With GGA-PBE, we obtain for Co (Fm-3m) (alternating spin-up and spin-down (001) planes) a cell volume per atom of 10.3 Å³ per atom. Experiment gives Co (Fm-3m) a volume of 11.17 Å³/atom (diffraction).
Calculations on GeHgSTe (P4/mmm) with r²SCAN yield a cell volume per atom of 24.5 Å³ per atom.
With PET-OMat-S (machine-learned potential), we obtain for TaTiW5Mo (R3m) a cell volume per atom of 16.3 Å³ per atom.
With PET-MAD-S 1.6 (machine-learned potential), we obtain for eta-AuSn4 (Ccce) a formation energy per atom of 0.03 eV atom⁻¹. Experimentally, AuSn4 (Aea2) has a formation enthalpy of -39.5 kJ/mol, or -0.0819 eV per atom (by solution calorimetry).
Calculations on Lu3ScAg4 (Im-3m) (lattice fixed to that of ScCd3Ag4) with GGA-PBE yield a DOS at the Fermi level of 0.576 states/eV per atom.
Calculations on CaPbO3 (I4/mcm) with LAK yield an electron effective mass of 0.18 m_e.
Calculations on wurtzite ZnO ((0001)-plane biaxial strain: +0.75%) with PW91 yield a calculated energy band gap of 0.97 eV. When unstrained ZnO (P63mc) is measured, the band gap is 3.2 eV (bulk).
Calculations on PbPdS2 (Imma) (at 4 GPa) with r²SCAN yield a maximum first-shell bond length around palladium of 2.322 angstrom and a relative change in volume ΔV/V0 of -7.884 %.